Simulation summary

| formula | symmetry | case | theory | remark | result | experiment |
|---|---|---|---|---|---|---|
| Cu₃AsTe₄ | Pmn2₁, orthorhombic | - | r²SCAN | - | a-axis lattice constant 8.421 Å; cell parameter along the b axis 7.231 Å; unit-cell edge length c 6.948 Å; D_calc 6.090 g/cm3; average nearest-neighbour interatomic distance 2.554 Å; shortest Te nearest-neighbour distance 2.530 Å | - |
| HoSeH | P6̄m2, hexagonal | - | GGA-PBEsol | not the ground state | a-axis lattice constant 3.773 Å; unit-cell edge length c 3.835 Å; D_calc 8.602 g/cm3; average nearest-neighbour interatomic distance 2.420 Å | a = 3.816 Å |
| SrLa₂Pd₉ intermetallic | R3̄m, rhombohedral | at 4 GPa | r²SCAN | - | a-axis lattice constant 5.393 Å; unit-cell edge length c 26.78 Å; D_calc 9.773 g/cm3; average nearest-neighbour interatomic distance 2.785 Å; shortest Sr nearest-neighbour distance 3.114 Å; distance from Sr to its farthest first-shell neighbor 3.681 Å | - |
| TiCoCu intermetallic | I4mm, tetragonal | +2.4% biaxial strain in the (001) plane | GGA-PBEsol | - | a-axis lattice constant 3.106 Å; unit-cell edge length c 7.833 Å; D_calc 7.488 g/cm3; average nearest-neighbour interatomic distance 2.514 Å; shortest Ti nearest-neighbour distance 2.503 Å; distance from Ti to its farthest first-shell neighbor 3.106 Å | - |
| Co₃CuAl₄ intermetallic | P2/m, monoclinic | - | r²SCAN | - | a-axis lattice constant 4.059 Å; cell parameter along the b axis 2.801 Å; unit-cell edge length c 8.416 Å; D_calc 6.102 g/cm3; average nearest-neighbour interatomic distance 2.438 Å; angle between the a and c axes of the conventional cell 97.90 ° | - |
| copper chromium selenide (CuCr₂Se₄) | Fd3̄m, cubic | -2.25% uniaxial strain along [111] | GGA-PBEsol | - | a-axis lattice constant 10.20 Å; D_calc 6.055 g/cm3; average nearest-neighbour interatomic distance 2.376 Å; shortest Cr nearest-neighbour distance 2.477 Å; distance from Cr to its farthest first-shell neighbor 2.482 Å; average transverse strain 0.766 % | unstrained CuCr2Se4 (Fd-3m): a = 10.337 Å (293 K, diffraction); unstrained CuCr2Se4 (spinel, Fd-3m): density 5.818 g/cm³ (ceramic, X-ray density) |
| γ-MnS | - | at 2 GPa | GGA-PBEsol | not the ground state | a-axis lattice constant 3.878 Å; unit-cell edge length c 6.256 Å; D_calc 3.547 g/cm3; average nearest-neighbour interatomic distance 2.363 Å; shortest S nearest-neighbour distance 2.363 Å; distance from S to its farthest first-shell neighbor 2.371 Å | MnS (wurtzite, P63mc) at ambient pressure: a = 3.985, c = 6.45 Å (298 K), density 3.248 g/cm³ |
| silver indium gallium selenide (Ag₃InGa₂Se₆) | C2/m, monoclinic | +1.5% uniaxial strain along [100] | r²SCAN | - | a-axis lattice constant 6.750 Å; D_calc 6.843 g/cm3 | - |
| TiCrAl6 | P4/mmm | - | GGA-PBEsol | - | a-axis lattice constant 3.787 Å; unit-cell edge length c 8.276 Å; D_calc 3.662 g/cm3; average nearest-neighbour interatomic distance 2.678 Å | - |
| Cd₃MgS₃Se | Pmmm, orthorhombic | - | HSE | - | a-axis lattice constant 3.862 Å; cell parameter along the b axis 5.461 Å; unit-cell edge length c 7.727 Å; D_calc 5.468 g/cm3; average nearest-neighbour interatomic distance 2.703 Å; shortest S nearest-neighbour distance 2.693 Å | - |
| rubidium cobalt hydride (Rb₃CoH₆) | Fm3̄m, cubic | -1.2% biaxial strain in the (111) plane | HSE | - | a-axis lattice constant 8.505 Å; D_calc 3.471 g/cm3; average nearest-neighbour interatomic distance 1.970 Å; shortest H nearest-neighbour distance 1.563 Å; distance from H to its farthest first-shell neighbor 1.563 Å; (111) out-of-plane strain 1.095 % | - |
| hafnium sulfide (HfS₃) | Cmcm, orthorhombic | - | HSE06+D3 | - | a-axis lattice constant 5.075 Å; cell parameter along the b axis 18.46 Å; unit-cell edge length c 3.578 Å; D_calc 5.443 g/cm3; average nearest-neighbour interatomic distance 2.314 Å; shortest S nearest-neighbour distance 2.058 Å | HfS3 (P21/m): density 5.7 g/cm³ |